Simulation summary

Fe-Ir compound FeIr7 (space group Fm-3m); r2SCAN (remark: not the ground state); lattice constant a 7.664 Å; D_calc 20.68 g cm⁻³; mean nearest-neighbour distance 2.710 Å; shortest Ir–neighbor distance in the first coordination shell 2.710 Å; maximum distance from Ir to its first-shell neighbors 2.710 Å
zirconium hafnium tantalum nitride (ZrHf2TaN4) (space group P2/m); SevenNet-0 (machine-learned potential); lowest zone-center optical phonon frequency (negative if imaginary) -134.0 1/cm
CdZn3O4 (space group P-4m2); r2SCAN (remark: without LO-TO splitting); top zone-centre optical mode 539 1/cm
lithium tantalum ruthenium germanide (LiTaRuGe) (space group F-43m); HSE06; calculated bandgap energy 1.30 eV
AlB2-type VB2 (space group P6/mmm); r2SCAN; average volume per atom 7.8 Å³ per atom; vs experiment: volume 7.93 Å³/atom (295 K, diffraction)
Fe-Al compound Fe7Al2 (space group P-3m1); EAM (force field); second-order elastic constant C44 65.79 GPa; Voigt-Reuss-Hill Poisson ratio ν_VRH 0.290; longitudinal acoustic velocity (polycrystalline average) 6.162 km s⁻¹; transverse elastic wave velocity in the polycrystal 3.353 km s⁻¹; Θ_D (elastic) 480.7 K
Ti-Ni-Al compound TiNi2Al (space group P63/mmc); r2SCAN; phonon-limited basal-plane resistivity at room temperature 23.65 μΩ·cm; e-ph resistivity at room temperature (I ∥ c) 32.54 μΩ·cm; dimensionless electron–phonon coupling λ_el-ph 0.400; 300 K electron mean free path 4.607 nm
antifluorite Na2S (space group Fm-3m); N12; average volume per atom 22.5 Å³ per atom; vs experiment: volume 23.39 Å³/atom (diffraction)
Ba2Al4Si3Sn (space group P-4m2); r2SCAN; phonon-limited basal-plane resistivity at room temperature 16.53 μΩ·cm; e-ph resistivity at room temperature (I ∥ c) 253.1 μΩ·cm; dimensionless electron–phonon coupling λ_el-ph 0.582; 300 K electron mean free path 6.537 nm
OS3Si2 (space group C2); r2SCAN; D_calc 2.265 g cm⁻³; mean nearest-neighbour distance 1.880 Å; lattice constant a 9.656 Å; b-axis lattice constant 5.659 Å; unit cell dimension c 5.221 Å; β (conventional cell) 120.1 degrees
CHf4N3 (space group P-3m1), on the lattice of Nb4CN3; r2SCAN; DOS within ~0.2 eV of E_F 0.253 states/eV per atom
tin oxide (SnO) (space group Pmn21), +1.5% shear strain between [100] and [010]; r2SCAN+rVV10; mean nearest-neighbour distance 2.117 Å; shortest O–neighbor distance in the first coordination shell 2.117 Å; maximum distance from O to its first-shell neighbors 2.128 Å